First-principles data

Hf2Ge in I4/mcm, +1% uniaxial strain parallel to [001]
functional: HSE06 hybrid DFT
volume: 19.4 Å³/atom

Pd2As in Cmc2_1, (001)-plane biaxial strain: -1.2%
functional: r2SCAN meta-GGA
volume: 15.5 Å³/atom
experimental value: unstrained Pd2As (Cmc21): volume = 14.98 Å³/atom (diffraction)

CoFe4Hf in F-43m
functional: HSE06 hybrid DFT
volume: 14.0 Å³/atom

Sn6SSe2Te3 in C2/m
functional: r2SCAN meta-GGA
volume: 29.2 Å³/atom

Sn3Ba8GeP8 in P1, (001)-plane biaxial strain: -2.4%
functional: r2SCAN meta-GGA
volume: 30.6 Å³/atom

C2N2Te2 in P2_12_12_1
functional: rev-vdW-DF2
volume: 23.2 Å³/atom

Pb5SnS6 in P2/m
functional: r2SCAN meta-GGA
volume: 26.3 Å³/atom

CdTiO3 in Pna21
functional: GGA-PBEsol
volume: 11.0 Å³/atom
experimental value: volume = 11.03 Å³/atom (diffraction)

ordered Cd0.4Zn0.6Se in I-4m2
functional: GGA-PBEsol
volume: 24.5 Å³/atom

NbOBr3 in Aem2
functional: HSE06+D3
volume: 35.6 Å³/atom

Ga7AlSe5S3 in P3m1, at 3 GPa
functional: rev-vdW-DF2
volume: 22.0 Å³/atom

Nb5Se4 in I4/m, (110)-plane biaxial strain: +1%
functional: MACE-MPA-0 (machine-learned potential)
volume: 19.2 Å³/atom

K2Fr4ICl5 in P-3m1
functional: PET-MAD-S 1.6+D3(BJ) (machine-learned potential)
remark: doubtful: it relaxed to a cell whose proportions differ from the given one's by over 8%
volume: 41.0 Å³/atom

La4CoBiSb in Amm2, +1.5% uniaxial strain along [100]
functional: r²SCAN+rVV10
volume: 30.0 Å³/atom

In4B2P5As in P3m1
functional: GGA-PBEsol
volume: 21.0 Å³/atom

CsK2TlCl4 in P2/m, +1% biaxial strain in the (010) plane
functional: PET-OMat-S (machine-learned potential)
volume: 36.3 Å³/atom

Ga4Te2SeS in Pm, +2% uniaxial strain parallel to [010]
functional: HSE06+D3
volume: 27.6 Å³/atom

Sn4MgSr3Ba4 in Pm
functional: r2SCAN meta-GGA
volume: 39.3 Å³/atom

Cd2SnS2Se in I4mm, (110)-plane biaxial strain: -0.75%
functional: SevenNet-0 (machine-learned potential)
remark: doubtful: it relaxed to a cell whose proportions differ from the given one's by over 8%
volume: 23.9 Å³/atom

MoNb3N4 in P-6m2, (0001)-plane biaxial strain: +1.5%
functional: r2SCAN meta-GGA
volume: 10.7 Å³/atom

In8CoSc2 in P4/mmm
functional: MACE-MPA-0 (machine-learned potential)
volume: 22.3 Å³/atom

Mn6BGe2 in P-62m, +0.5% uniaxial strain parallel to [11-20]
functional: GGA-PBEsol
volume: 11.1 Å³/atom

Zn2MgBa in R3m, -1% uniaxial strain parallel to [0001]
functional: GGA-PBEsol
volume: 26.3 Å³/atom

MoZrSi in I4/mmm
functional: PET-OMat-S (machine-learned potential)
volume: 17.2 Å³/atom

Ni6SnMn in P4/mmm
functional: GGA-PBEsol
volume: 11.6 Å³/atom

palmierite-type Nb2Ba3O8, P = 4.5 GPa
functional: SevenNet-l3i5 (machine-learned potential)
volume: 17.1 Å³/atom
experimental value: Nb2Ba3O8 (R-3m) at ambient pressure: volume = 17.29 Å³/atom (diffraction)

CsNa2Cl3 in P-3m1
functional: HSE06 hybrid DFT
volume: 28.4 Å³/atom

Mg2HgCdSe4 in P31m
functional: r2SCAN meta-GGA
volume: 27.7 Å³/atom

In3NiMn2 in P4/mmm
functional: GGA-PBEsol
volume: 16.0 Å³/atom

PdTiSi2 in Pmmm
functional: GGA-PBEsol
volume: 13.8 Å³/atom

AlPt2Hf in Fm-3m
functional: HSE12s
volume: 16.5 Å³/atom

Al6Rh5Pt in Cmmm
functional: GGA-PBEsol
volume: 13.3 Å³/atom